crystal & symmetry & case & method & θ$_D$^el [K] & expt. \\
\hline
Y$_3$In$_5$ & Cmmm, orthorhombic & - & PBEsol & 251.1 & - \\
ScHf$_2$As & Cmcm, orthorhombic & - & PBEsol & 293.4 & - \\
MgSnN$_2$ (magnesium tin nitride) & Cm, monoclinic & - & r²SCAN & 490.3 & - \\
Ta$_2$CrOs & P4/mmm, tetragonal & - & r²SCAN & 366.5 & - \\
Au$_3$Cu$_3$Ga$_2$ & Pmmm, orthorhombic & - & PBEsol & 186.8 & - \\
CaFe2B2 & I4/mmm & - & SevenNet-l3i5 (machine-learned potential) & 481.0 & - \\
La3S4 & Cmmm & - & r²SCAN & 281.2 & La3S4 (I-43d): Debye temperature 227 K (calorimetric, low-temperature heat capacity) \\
La4SbP2Te & P2/m & on the lattice of La4SbP2Se & HSE06 & 286.5 & - \\
Pt$_2$ZnSi$_2$ & C2/m, monoclinic & - & HISS & 352.1 & - \\
TaAu & P4/mmm, tetragonal & - & PBEsol & 275.7 & - \\
B$_2$SbAs & P$\bar{4}$m2, tetragonal & - & HSE06 & 574.5 & - \\
Li$_2$MgCdSb$_2$ & P$\bar{4}$m2, tetragonal & - & LDA & 277.4 & - \\
KVSe$_2$ & P6$_3$/mmc, hexagonal & - & LDA & 356.6 & - \\
NbTe & P63/mmc & - & AM05 & 329.4 & - \\
K$_2$CdSnI$_6$ & R3, rhombohedral & - & AM05 & 97.01 & - \\
Mn$_2$IrO$_4$ & P2/m, monoclinic & - & r²SCAN & 394.7 & - \\
H$_8$Zn$_3$P$_2$O$_{12}$ & P2$_1$/c, monoclinic & - & PBEsol & 513.4 & - \\
BaCa$_3$S$_4$ & Cmmm, orthorhombic & - & PBEsol & 373.7 & - \\
Ca$_2$Zn$_4$AlGa$_3$ & C222, orthorhombic & - & PBEsol & 337.2 & - \\
Ca$_2$CN$_2$H$_2$ & P$\bar{3}$m1, trigonal & on the lattice of Sr2CN2H2 & r²SCAN & 429.7 & - \\
ordered Ga0.25In0.25Al0.5N & C2/m, no. 12 & - & r²SCAN & 764.9 & - \\
Au$_2$In$_2$S$_3$Te & C2, monoclinic & - & SG4 & 159.7 & - \\
SrNb$_2$O$_5$ & Cmmm, orthorhombic & - & MACE-MPA-0 (machine-learned potential) & 489.4 & - \\
BaNiPb$_2$ & Cmcm, orthorhombic & - & PBEsol & 175.0 & - \\